Within GFN1-xTB (tight binding), GeSi5C6 [P3m1] is found to have an effective mass of electrons of 0.64 m0.

Within rSCAN, ScRuPd [Imma] is found to have a computed E_g of 0.00 eV.

Within PW91, InCrO3 [Pna21] (under biaxial strain of +1.6% in the (100) plane) is found to have a magnetization M of 0.60 μB/atom.

Ta3Mo3Si2C4 [P3m1] was studied in DFT-PBE (remark: doubtful: it includes the strain energy of another functional's geometry), where its enthalpy of formation equals -0.38 eV/atom.

Within DFT-PBEsol, CdVO3 [P4mm] (at the lattice parameters of PbVO3) (remark: without LO-TO splitting) is found to have a highest-frequency Γ mode without LO–TO splitting of 829 cm^-1.

FeTaP2I2 [P-6m2] (under biaxial strain of -1.6% in the (0001) plane) was studied in PBE+D3(BJ), where its average DOS within approximately ±0.2 eV of the Fermi level equals 0.551 states/eV per atom, its spin polarization ratio near the Fermi energy equals -19.90 %, its maximum spin magnetic moment on a single atom equals 1.167 μ_B and its average of the two in-plane principal stresses (tension taken as positive) equals -2.749 GPa.

RbYCdN2 [P222] (under biaxial strain of -2.4% in the (100) plane) was studied in PET-OMAD-S (machine-learned potential), where its energy relative to the unstrained structure equals 8.714 meV per atom and its average of the two in-plane principal stresses (tension taken as positive) equals -2.522 GPa.

Within PBE+D3(BJ), In3Ga5Te3Se5 [P3m1] (-1.5% biaxial strain in the (0001) plane) is found to have a unit-cell edge length a of 3.919 Å, a lattice parameter c of 33.23 Å, a theoretical density of 5.525 g/cm^3, a ⟨d_NN⟩ of 2.579 Å, a shortest Se nearest-neighbour distance of 2.520 Å and a maximum first-shell bond length around selenium of 2.639 Å.

PtInAl [F-43m] was studied in PET-OMat-S (machine-learned potential), where its bulk modulus B equals 108 GPa.

Within HSE06@PBE, MgCd2ZnS4 [P3m1] (uniaxially strained by +2% along [1-100], zero transverse strain) is found to have a computed E_g of 2.40 eV.

TaVMoO8 [Cm] (under 7.5 GPa pressure) was studied in DFT-PBEsol, where its mean atomic volume equals 12.7 Å³ per atom.

Zr4Ta4SiCN4 [C222] was studied in DFT-PBEsol, where its average DOS within approximately ±0.4 eV of the Fermi level equals 0.439 states/eV per atom.

In experiments on MgGeO3 (phase not stated), the formation enthalpy is -1208.3 kJ/mol (298 K). MgGeO3 [P4mm] was studied in PBE+D3(BJ), where its enthalpy of formation equals -1.94 eV/atom.

Measurements on unstrained Ga4Se3S (alloy, P-6m2) find a highest zone-centre phonon of 324.9 cm⁻¹ (300 K, Raman scattering). Within PBE+D3(BJ), Ga4Se3S [P3m1] (under biaxial strain of -1.2% in the (0001) plane) (remark: without LO-TO splitting) is found to have a highest-frequency Γ mode without LO–TO splitting of 331 cm^-1.

Within DFT-PBEsol, CoIr2 [P-3m1] is found to have a magnetization M of 0.52 μB/atom.

Within MS2, an ultrathin sheet of chromic chloride (in-plane ε_xx = ε_yy = -1.5%) is found to have a VBM depth below vacuum of 7.22 eV.